Within HSE06@PBE, a two-dimensional (2D) nanosheet of HfPt2Se6 in No. 12 (2 layers thick) is found to have a calculated smallest direct gap of 1.304 eV.
α-cristobalite SiO2 in P43212 was studied in HSE06@PBE, where its calculated smallest direct gap equals 7.569 eV. Measurements on SiO2 (P42/mnm) find an optical gap of 8.75 eV (single crystal, 290 K, optical absorption threshold).
Within SCAN, Sc3AlN4 in P21/m is found to have a calculated smallest direct gap of 0.638 eV.
A two-dimensional (2D) nanosheet of GeSSe in No. 156 (3 layers thick) was studied in r²SCAN+D3(BJ) (remark: doubtful: the gap is so narrow that the bands may be crossed or inverted), where its calculated smallest direct gap equals 0.654 eV.
α-Al2O3 (10-11) (9.9 Å thick) was studied in HSE06@PBE, where its calculated smallest direct gap equals 5.458 eV. When bulk Al2O3 (R-3c) is measured, the band gap is 8.8 eV.
Within HSE06@PBE, beta-Y2Si2O7 (110) (5.4 Å thick) is found to have a calculated smallest direct gap of 5.468 eV.
Within DFT (PBE), the (001) surface of ZrGeO4 in I41/a (8.0 Å film) is found to have a calculated smallest direct gap of 3.647 eV.
A two-dimensional (2D) nanosheet of GeSb2Te4 in No. 160 (2 layers thick) was studied in HSE06 hybrid DFT (remark: doubtful: the gap is so narrow that the bands may be crossed or inverted), where its calculated smallest direct gap equals 0.154 eV.
AlGa2As3 (11-20) in No. 156 (10.0 Å thick) was studied in DFT-LDA, where its calculated smallest direct gap equals 1.160 eV.
TlPbI3 (110) in No. 63 (17.5 Å thick) was studied in HSE03, where its calculated smallest direct gap equals 2.895 eV. Measurements on bulk TlPbI3 (Cmcm) find a band gap of 2.3 eV.
Within SCAN, a (0001) thin film of Ga2O3 (thickness: approx. 9 Å) is found to have a calculated smallest direct gap of 3.224 eV.
Within HSE03, wurtzite HgTe (10-10) (16.0 Å thick) is found to have a calculated smallest direct gap of 0.624 eV. As measured, bulk HgTe (F-43m) has a band gap of 0 eV (a semimetal, at an unstated temperature).
Within HSE06 hybrid DFT, a two-dimensional (2D) nanosheet of α-GeSe (1-layer-thick film) is found to have a calculated smallest direct gap of 1.592 eV. As measured, GeSe (Pnma) has a smallest direct gap of 1.52 eV (nanostructure, 4 layers, diffuse reflectance).
A two-dimensional (2D) nanosheet of WMoS3Se in No. 8 (2 layers thick) was studied in vdW-DF-cx, where its calculated smallest direct gap equals 1.504 eV.
Bi3SbTe6 in No. 8 was studied in HSE06@PBE, where its calculated smallest direct gap equals 0.665 eV.
Within r2SCAN meta-GGA, the (11-20) surface of KBiS2 in R-3m (10.2 Å film) is found to have a calculated smallest direct gap of 1.439 eV. In the lab, bulk KBiS2 (alloy, Fm-3m) shows a band gap of 1.23 eV (diffuse reflectance).
Within HSE06@PBE, B1 SrTe (110) (7.0 Å thick) is found to have a calculated smallest direct gap of 1.732 eV. In experiments on bulk SrTe (Fm-3m), the smallest direct gap is 3.6 eV (optical spectroscopy).
rhombohedral In2O3 (0001) (4.8 Å thick) was studied in HSE06 hybrid DFT, where its calculated smallest direct gap equals 2.624 eV. As measured, bulk In2O3 (Ia-3) has a band gap of 2.6 eV.
Within HSE06@PBE, a two-dimensional (2D) nanosheet of In2TeSe in No. 160 (2 layers thick) is found to have a calculated smallest direct gap of 1.392 eV.
Within HSE06 hybrid DFT, zincblende MgTe (110) (20.7 Å thick) is found to have a calculated smallest direct gap of 3.192 eV. Experimentally, bulk MgTe (zincblende, F-43m) has a band gap of 3.4 eV (direct, low temperature).
Within PBE0@PBE, a two-dimensional (2D) nanosheet of Sn2S3Se in No. 8 (1-layer-thick film) is found to have a calculated smallest direct gap of 2.585 eV.
Within HSE06 hybrid DFT, SnGeSi4 (010) in No. 44 (6.1 Å thick hydrogen-passivated film) is found to have a calculated smallest direct gap of 1.804 eV.
wurtzite BeTe (11-20) in No. 186 (16.0 Å thick) was studied in HSE06 hybrid DFT, where its calculated smallest direct gap equals 2.978 eV. Experiment gives bulk BeTe (F-43m) a smallest direct gap of 4.2 eV.
Within HSE06@PBE, a (11-20) thin film of InAl2N3 (thickness: approx. 10 Å, indexing: ordered cell) is found to have a calculated smallest direct gap of 2.157 eV.